Computed values

When GeO6SiSn2 (#146) is calculated with MACE-MPA-0 (machine-learned potential), the average volume per atom is 15.1 A^3/atom.

We ran r²SCAN+D3(BJ) on HfSnSe2Te2 (Pm) (-1.2% biaxial strain in the (100) plane) and found that its average volume per atom is 29.0 A^3/atom.

When rock-salt LaP (Fm-3m) is calculated with WC, the average volume per atom is 26.8 A^3/atom. As measured, it has a volume of 27.18 Å³/atom (diffraction).

We ran MEAM (force field) on MnCoNi6 (C2/m) and found that its average volume per atom is 11.1 A^3/atom.

When BiFeI (#31) is calculated with GGA-PBEsol, the average volume per atom is 23.7 A^3/atom.

We ran GGA-PBEsol on Cd3HgS2Se2 (#156) and found that its average volume per atom is 26.7 A^3/atom.

We ran PET-OMat-S (machine-learned potential) on As2PbS4 (#62) (under 2 GPa) and found that its average volume per atom is 22.1 A^3/atom. Measurements on As2PbS4 (Pnma) at ambient pressure find a volume of 23.16 Å³/atom (diffraction).

We ran r²SCAN on CNi3Pb (#221) and found that its average volume per atom is 12.0 A^3/atom.

We ran ADP (force field) on fcc nickel (initial structure: Fmmm) and found that its average volume per atom is 10.9 A^3/atom. When it is measured, the volume is 10.94 Å³/atom (diffraction).

When AsGaInP (#25) (+0.5% isotropic strain within the (100) plane) is calculated with PBE+D3(BJ), the average volume per atom is 24.7 A^3/atom.

When NiPtS2 (#47) (-1.5% isotropic strain within the (001) plane) is calculated with GGA-PBE, the average volume per atom is 17.3 A^3/atom.

We ran GGA-PBE on monoclinic gallium sesquioxide and found that its average volume per atom is 11.0 A^3/atom. Measurements on it find a volume of 10.44 Å³/atom (273 K, diffraction).